Simulation summary

[rev-vdW-DF2] orthorhombic K3SbS4: calculated minimum direct energy gap = 2.05 eV
[HSE] zircon-type LuPO4: calculated minimum direct energy gap = 7.99 eV [experimental value: band gap 8.27 eV (approximate)]
[revPBE+D3] cubic KTaO3 (#221) (remark: without LO-TO splitting): highest-frequency Γ mode without LO–TO splitting = 521 cm^-1 [experimental value: highest zone-centre phonon 543 cm⁻¹ (powder, 300 K, infrared reflectivity)]
[DFT-LDA] ZrMo2 Laves phase: V/N = 17.5 Å^3/atom [experimental value: volume 18.15 Å³/atom (diffraction)]
[rVV10] alpha-GeSe: lattice constant a = 11.216 Å, unit-cell parameter b = 3.944 Å, lattice parameter c = 4.520 Å [experimental value: a = 10.842, b = 3.839, c = 4.395 Å (295 K, powder XRD, on the paper's own axes)]
[optB86b-vdW] triclinic KSbSe2 (#2): lattice constant a = 6.436 Å, unit-cell parameter b = 6.414 Å, lattice parameter c = 12.482 Å, interaxial angle alpha = 99.29 °, β angle = 99.38 °, γ = 102.94 °
[r²SCAN+rVV10] Heusler Ru2MnGa (Fm-3m): enthalpy of formation = -0.35 eV atom⁻¹
[HSE06+D3] n = 2 Ruddlesden–Popper Sr3Ti2O7: lattice constant a = 3.856 Å, lattice parameter c = 20.083 Å [experimental value: a = 3.9 Å (Ruddlesden-Popper n=2)]